Computed values

Task: estimate the r2SCAN result for KAgAc$_{2}$Se$_{4}$ in R$\bar{3}$m.
Answer: volume 31.6 Å³/atom

Task: estimate the r2SCAN result for cubic Rb2HgPtF6 in #225.
Answer: volume 20.5 Å³/atom

Task: estimate the r²SCAN+D4 result for PSBr$_{3}$ in Pa$\bar{3}$.
Answer: volume 31.2 Å³/atom

Task: estimate the r2SCAN result for Ca2YbBe3Si3 in P-6m2.
Answer: volume 18.6 Å³/atom

Q: What does HSEsol give for GeSe2 in Fdd2?
A: The volume is 29.3 Å³/atom.

Q: What does PBE give for La$_{2}$WO$_{6}$ in P$\bar{3}$m1?
A: The volume is 12.7 Å³/atom.
In experiments on La2WO6 (Pmn21), the volume is 15.04 Å³/atom (298 K, diffraction).

Q: What does r2SCAN give for trilithium vanadate (Li$_{3}$VO$_{4}$) in P$\bar{4}$3n?
A: The volume is 10.2 Å³/atom.
In the lab, Li3VO4 (Pmn21) shows a volume of 10.65 Å³/atom (diffraction).

Task: estimate the PBE result for Er2Ir3Si5 in Ibam.
Answer: volume 16.6 Å³/atom

Task: estimate the r2SCAN result for HgPb5 in P-62m.
Answer: volume 30.1 Å³/atom

Task: estimate the r²SCAN+rVV10 result for NaCrIBr$_{2}$ in Pnma.
Answer: volume 27.2 Å³/atom

Task: estimate the r²SCAN+U result for VW2O6 in P42/mnm.
Answer: volume 11.2 Å³/atom

Task: estimate the r2SCAN result for RuGa3 in P42/mnm.
Answer: volume 17.6 Å³/atom
As measured, it has a volume of 17.56 Å³/atom (diffraction).

Q: What does r²SCAN+U give for Ba$_{2}$MnRuO$_{6}$ in I4/mmm?
A: The volume is 13.0 Å³/atom.

Task: estimate the r2SCAN result for Li$_{2}$BaSr(PO$_{4}$)$_{2}$ in P$\bar{3}$.
Answer: volume 13.0 Å³/atom

Task: estimate the PBE result for MnPdAu$_{2}$ in I4/mmm.
Answer: volume 16.4 Å³/atom

Q: What does r²SCAN+rVV10 give for stannous monofluorophosphate (SnPO$_{3}$F) in Cc?
A: The volume is 14.3 Å³/atom.
In experiments on SnPO3F (P21/c), the volume is 14.88 Å³/atom (diffraction).